{"compound": "pyrope garnet Mg3Al2Si3O12", "method": "B3LYP", "bulk modulus K [GPa]": 160, "expt.": "bulk modulus 172.8 GPa (pyrope)"}
{"compound": "rutile SnO2", "space_group": "P42/mnm", "method": "revPBE", "bulk modulus K [GPa]": 161, "expt.": "bulk modulus 200 GPa (cassiterite, isothermal)"}
{"compound": "zinc-blende CdS", "space_group": "F-43m", "method": "r2SCAN+D4", "bulk modulus K [GPa]": 62, "expt.": "CdS (hexagonal, P63mc): bulk modulus 61.4 GPa (single crystal, 293 K, Reuss value from single-crystal elastic constants)"}
{"compound": "body-centered cubic tantalum metal", "method": "DFT (PBEsol)", "bulk modulus K [GPa]": 208, "expt.": "bulk modulus 192 GPa (bcc)"}
{"compound": "orthorhombic Y-123", "method": "vdW-DF-cx, Reuss's bound, as under hydrostatic pressure", "bulk modulus K [GPa]": 125, "expt.": "bulk modulus 70.8 GPa (295 K, bulk YBCO with microcracks)"}
{"compound": "inverse spinel NFO", "space_group": "Imma", "method": "LAK", "bulk modulus K [GPa]": 188, "expt.": "NiFe2O4 (spinel, Fd-3m): bulk modulus 182.3 GPa"}
{"compound": "C16 Zr2Ni", "method": "vdW-DF3-opt2", "bulk modulus K [GPa]": 127, "expt.": "bulk modulus 119 GPa (CuAl2 type (C16), extrapolated to 0 K)"}
{"compound": "CaB6 (calcium hexaboride)", "space_group": "Pm-3m", "method": "r2SCAN+rVV10", "bulk modulus K [GPa]": 157, "expt.": "bulk modulus 170 GPa (powder, synchrotron XRD in a diamond anvil cell at room temperature)"}